Sn4CuPdNi2 [P-3m1, #164] was studied in DFT-r2SCAN, where its density equals 8.737 g/cm³, its mean distance to the nearest neighbour equals 2.582 Å, its lattice constant a equals 4.013 Å, its lattice constant c equals 10.38 Å and its mean distance from the Pd site to its 8 nearest neighbours equals 2.720 Å. Within DFT-HSE06, AgRb5O2Se [P4/mmm, #123] is found to have a density of 3.618 g/cm³, a mean distance to the nearest neighbour of 2.635 Å, a lattice constant a of 5.573 Å, a lattice constant c of 9.550 Å and a mean distance from the Se site to its 12 nearest neighbours of 3.753 Å. Within DFT-r2SCAN, Ga2HgCu2S5 [Cm, #8] is found to have a density of 5.230 g/cm³, a mean distance to the nearest neighbour of 2.298 Å, a lattice constant a of 19.91 Å, a lattice constant b of 3.785 Å, a lattice constant c of 5.489 Å and a β of the conventional cell of 105.6 °. Within DFT-PBEsol, Ni4PdMn3 [I4/mmm, #139] is found to have a density of 9.372 g/cm³, a mean distance to the nearest neighbour of 2.442 Å, a lattice constant a of 3.533 Å, a lattice constant c of 14.37 Å and a mean distance from the Pd site to its 12 nearest neighbours of 2.570 Å. InScCu2S4 [P2221, #17] was studied in DFT-HSE06, where its density equals 4.030 g/cm³, its mean distance to the nearest neighbour equals 2.372 Å, its lattice constant a equals 5.521 Å, its lattice constant b equals 11.24 Å, its lattice constant c equals 5.514 Å and its mean distance from the Cu site to its 4 nearest neighbours equals 2.348 Å. Within r2SCAN+D3(BJ), BS [P-3m1] is found to have a density of 2.583 g/cm³, a mean distance to the nearest neighbour of 1.820 Å, a lattice constant a of 3.044 Å and a mean distance from the S site to its 3 nearest neighbours of 1.944 Å. Within DFT-r2SCAN, Ti4V2C3N3 [P3m1, #156] is found to have a density of 5.272 g/cm³, a mean distance to the nearest neighbour of 2.130 Å, a lattice constant a of 2.895 Å, a lattice constant c of 16.12 Å and a mean distance from the Ti site to its 6 nearest neighbours of 2.161 Å. Cs2ReCl6 (cesium hexachlororhenate(IV)) [Fm-3m, #225] was studied in DFT-r2SCAN, where its density equals 3.985 g/cm³, its mean distance to the nearest neighbour equals 2.660 Å, its lattice constant a equals 10.35 Å and its mean distance from the Cs site to its 12 nearest neighbours equals 3.665 Å. Experimentally, Cs2ReCl6 (Fm-3m) has a = 10.255 Å (diffraction). Within rVV10, C2H4P4 [Cc, #9] is found to have a density of 1.560 g/cm³, a mean distance to the nearest neighbour of 1.472 Å, a lattice constant a of 5.989 Å, a lattice constant b of 14.32 Å, a lattice constant c of 7.663 Å and a β of the conventional cell of 100.1 °. Sb4N6S [Pnnm, #58] was studied in DFT-HSE06, where its density equals 4.193 g/cm³, its mean distance to the nearest neighbour equals 1.976 Å, its lattice constant a equals 6.959 Å, its lattice constant b equals 8.411 Å, its lattice constant c equals 8.161 Å and its mean distance from the S site to its 2 nearest neighbours equals 2.378 Å. Within rev-vdW-DF2, TiLi2Br6 [P-31m, #162] is found to have a density of 3.964 g/cm³, a mean distance to the nearest neighbour of 2.563 Å, a lattice constant a of 6.532 Å, a lattice constant c of 6.136 Å and a mean distance from the Ti site to its 6 nearest neighbours of 2.528 Å. Within DFT-r2SCAN, NiCoZr2Sb2 [P-4m2, #115] is found to have a density of 7.994 g/cm³, a mean distance to the nearest neighbour of 2.626 Å, a lattice constant a of 4.307 Å, a lattice constant c of 6.088 Å and a mean distance from the Sb site to its 4 nearest neighbours of 2.637 Å. Within DFT-r2SCAN, ordered MgS0.5Se0.5 [C2/c, #15] is found to have a density of 3.499 g/cm³, a mean distance to the nearest neighbour of 2.620 Å, a lattice constant a of 7.546 Å, a lattice constant b of 15.08 Å, a lattice constant c of 6.522 Å and a β of the conventional cell of 125.3 °. Within DFT-r2SCAN, ordered In0.8Al0.2As0.2Sb0.8 [R3m, #160] is found to have a density of 5.333 g/cm³, a mean distance to the nearest neighbour of 2.718 Å, a lattice constant a of 4.521 Å, a lattice constant c of 55.32 Å and a mean distance from the As site to its first shell of neighbours of 2.460 Å. Within DFT-r2SCAN, Pt3ZrGe2Si2 [Pm, #6] is found to have a density of 10.82 g/cm³, a mean distance to the nearest neighbour of 2.437 Å, a lattice constant a of 4.812 Å, a lattice constant b of 3.853 Å, a lattice constant c of 7.277 Å and a β of the conventional cell of 93.20 °. Within DFT-PBEsol, Pt2Ag6Mn [Immm, #71] (spins alternating (110) planes) is found to have a density of 12.66 g/cm³ and a mean distance to the nearest neighbour of 2.742 Å. Within DFT-r2SCAN, CsCl-type RhMn is found to have a density of 9.465 g/cm³, a mean distance to the nearest neighbour of 2.620 Å, a lattice constant a of 3.025 Å and a mean distance from the Mn site to its 8 nearest neighbours of 2.620 Å. In experiments on it, a = 3.051 Å (CsCl type (B2), X-ray diffraction). PbCuDy [F-43m, #216] was studied in DFT-PBEsol, where its density equals 10.49 g/cm³, its mean distance to the nearest neighbour equals 2.813 Å, its lattice constant a equals 6.497 Å and its mean distance from the Cu site to its 8 nearest neighbours equals 2.813 Å. BiInNa2Br6 [R3, #146] was studied in DFT-PBEsol, where its density equals 4.246 g/cm³, its mean distance to the nearest neighbour equals 2.912 Å, its lattice constant a equals 7.495 Å, its lattice constant c equals 20.48 Å and its mean distance from the Na site to its 6 nearest neighbours equals 2.992 Å. Within HSE06+D3, InSeCl (indium selenochloride) [P3m1, #156] is found to have a density of 4.673 g/cm³, a mean distance to the nearest neighbour of 2.671 Å, a lattice constant a of 3.906 Å, a lattice constant c of 6.167 Å and a mean distance from the Cl site to its 3 nearest neighbours of 2.792 Å. In experiments on InSeCl (CdCl2 type, R-3m), the density is 4.52 g/cm³ (experimental density, not X-ray). Ni5Si [Pmmn, #59] (spins alternating (100) planes) was studied in DFT-PBEsol, where its density equals 8.597 g/cm³ and its mean distance to the nearest neighbour equals 2.420 Å. Within r2SCAN+D3(BJ), C12H16Cl2AgN4O2 [P-1, #2] is found to have a density of 1.919 g/cm³, a mean distance to the nearest neighbour of 1.243 Å, a lattice constant a of 3.784 Å, a lattice constant b of 7.928 Å, a lattice constant c of 12.41 Å and a mean distance from the Ag site to its 2 nearest neighbours of 2.194 Å. Within DFT-r2SCAN, CuLaSe3 [R-3c, #167] is found to have a density of 6.481 g/cm³, a mean distance to the nearest neighbour of 2.627 Å, a lattice constant a of 7.364 Å, a lattice constant c of 14.38 Å and a mean distance from the Se site to its 2 nearest neighbours of 2.528 Å. Within DFT-PBEsol, AlIn2Sb3 [Cmmm, #65] is found to have a density of 6.588 g/cm³, a mean distance to the nearest neighbour of 2.922 Å, a lattice constant a of 5.932 Å, a lattice constant b of 17.86 Å and a lattice constant c of 5.917 Å. Ag2TlRbTe2 [Pmma, #51] (P2/m order with 50% unlike pairs) was studied in DFT-HSE06, where its density equals 6.346 g/cm³ and its mean distance to the nearest neighbour equals 3.076 Å. Within DFT-PBEsol, Ru6NiCo [Cmmm, #65] is found to have a density of 11.44 g/cm³, a mean distance to the nearest neighbour of 2.538 Å, a lattice constant a of 2.696 Å, a lattice constant b of 4.448 Å, a lattice constant c of 17.53 Å and a mean distance from the Ru site to its 14 nearest neighbours of 2.765 Å. Pu2SOF2 [I222, #23] was studied in DFT-PBEsol, where its density equals 9.595 g/cm³, its mean distance to the nearest neighbour equals 2.430 Å, its lattice constant a equals 5.802 Å, its lattice constant b equals 5.870 Å and its lattice constant c equals 11.67 Å. CoTa3 [Cmcm, #63] was studied in DFT-PBEsol, where its density equals 15.86 g/cm³, its mean distance to the nearest neighbour equals 2.661 Å, its lattice constant a equals 6.125 Å, its lattice constant b equals 9.198 Å, its lattice constant c equals 4.474 Å and its mean distance from the Co site to its 14 nearest neighbours equals 2.948 Å. PbAlFe [I4mm, #107] was studied in DFT-r2SCAN, where its density equals 8.433 g/cm³ and its mean distance to the nearest neighbour equals 2.675 Å. Mo2WSiN2 [P4mm, #99] was studied in DFT-r2SCAN, where its density equals 10.13 g/cm³, its mean distance to the nearest neighbour equals 2.212 Å, its lattice constant a equals 2.888 Å and its lattice constant c equals 8.486 Å. Within r2SCAN+D3(BJ), Nb2SiSe2 [R-3m, #166] is found to have a density of 6.171 g/cm³, a mean distance to the nearest neighbour of 2.559 Å, a lattice constant a of 3.581 Å, a lattice constant c of 27.02 Å and a mean distance from the Si site to its 6 nearest neighbours of 2.503 Å. Pb2SrN2 [P-3m1, #164] was studied in DFT-r2SCAN, where its density equals 8.342 g/cm³, its mean distance to the nearest neighbour equals 2.467 Å, its lattice constant a equals 3.579 Å, its lattice constant c equals 9.510 Å and its mean distance from the Pb site to its 4 nearest neighbours equals 2.710 Å.